DFT results

monoclinic Li3YAc2Se6 (C2/m, #12) was studied in r2SCAN+rVV10, where its V/N equals 25.0 Å³/atom.

Within DFT (r2SCAN), monoclinic Ag5Sn (C2, #5) is found to have a V/N of 18.2 Å³/atom.

tetragonal Ti3Ni4Bi4 (I-42m, #121) was studied in DFT (r2SCAN), where its V/N equals 19.6 Å³/atom.

monoclinic Fr2Am3O6 (C2/m, #12) was studied in DFT (r2SCAN), where its V/N equals 21.7 Å³/atom.

tetragonal TiPd9Sn2 (P4/mmm, #123) was studied in DFT (r2SCAN), where its V/N equals 15.6 Å³/atom.

Within DFT (r2SCAN), rhombohedral Sc3Pd4In (R-3m, #166) is found to have a V/N of 17.7 Å³/atom.

CaPt2ZnSi (P4/nmm) was studied in DFT (r2SCAN), where its V/N equals 17.8 Å³/atom.

Ba2CeWO6 (P-1) was studied in r2SCAN+U, where its V/N equals 15.8 Å³/atom.

Within DFT (r2SCAN), hexagonal Ce8CoGa3 (P6_3mc, #186) is found to have a V/N of 24.9 Å³/atom.

Within DFT (r2SCAN), YSc4Zn5 (P4/mmm) is found to have a V/N of 19.3 Å³/atom.

orthorhombic AuIn2Se (Cmc2_1, #36) was studied in r2SCAN+rVV10, where its V/N equals 25.7 Å³/atom.

Within r2SCAN+U+rVV10, monoclinic TlPbMnBr5 (C2/c, #15) is found to have a V/N of 35.4 Å³/atom.

Within DFT (r2SCAN), cubic RbAcPd6O8 (Pm-3, #200) is found to have a V/N of 13.1 Å³/atom.

tetragonal CoNi9Rh2 (P4/mmm, #123) was studied in DFT (r2SCAN), where its V/N equals 11.2 Å³/atom.

Within DFT (r2SCAN), rhombohedral BaIrF6 (R-3, #148) is found to have a V/N of 16.4 Å³/atom. Experimentally, it has a volume of 14.38 Å³/atom (293 K, diffraction).

Within DFT (r2SCAN), Mg2Ga9Sn (P4/mmm) is found to have a V/N of 18.7 Å³/atom.